DFT results

PET-OMat-S (machine-learned potential) predicts that SrPtGa (No. 198) has a bulk modulus of 56 GPa.
DFT-PBEsol gives BaNaSeF (P4/nmm) a bulk modulus of 40 GPa.
EAM (force field) gives Fe2Co2Pd3 (No. 160) a bulk modulus of 172 GPa.
DFT-r2SCAN predicts that ZrIrCuIn (No. 216) has a bulk modulus of 166 GPa.
MACE-MPA-0 (machine-learned potential) predicts that LaAgO (No. 129) has a bulk modulus of 53 GPa.
SevenNet-l3i5 (machine-learned potential) predicts that Ba2IrNiCd4 (Amm2) has a bulk modulus of 34 GPa.
DFT-PBEsol predicts that Nb8Fe (Fmmm) has a bulk modulus of 192 GPa.
PET-MAD-S 1.6 (machine-learned potential) gives CaGa2S4 (No. 87) a bulk modulus of 29 GPa.
MACE-MPA-0 (machine-learned potential) predicts that LaCo2P (No. 65) has a bulk modulus of 116 GPa.
DFT-PBEsol predicts that ordered LaNiSn0.5Si0.5As (No. 99) has a bulk modulus of 79 GPa.
SevenNet-0 (machine-learned potential) predicts that ordered MgSiSb0.5P0.5As (No. 1) has a bulk modulus of 56 GPa.
DFT-r2SCAN predicts that AuCu3 (Pmm2) has a bulk modulus of 157 GPa. In the lab, AuCu3 (Pm-3m) shows a bulk modulus of 152 GPa.
PET-OMat-S (machine-learned potential) gives Mg2Co5O7 (No. 44) a bulk modulus of 120 GPa.
PET-OMat-S (machine-learned potential) gives Mg4La4Al3CdIn4 (No. 215) a bulk modulus of 48 GPa.
HISS gives Zr2NbCo2 (Immm) a bulk modulus of 170 GPa.
DFT (LDA) predicts that BI3 (P63/m) (at 8 GPa) has a bulk modulus of 54 GPa.